Calculated properties

compound, space group, system, lab value, theory, average volume per atom [Å^3/atom]
GeSiC2, P-4m2, -2% biaxial strain in the (100) plane, -, PET-OMat-S+D3(BJ) (machine-learned potential), 11
VIr3, Pm-3m, -, volume = 13.85 Å³/atom (diffraction), r²SCAN+rVV10, 14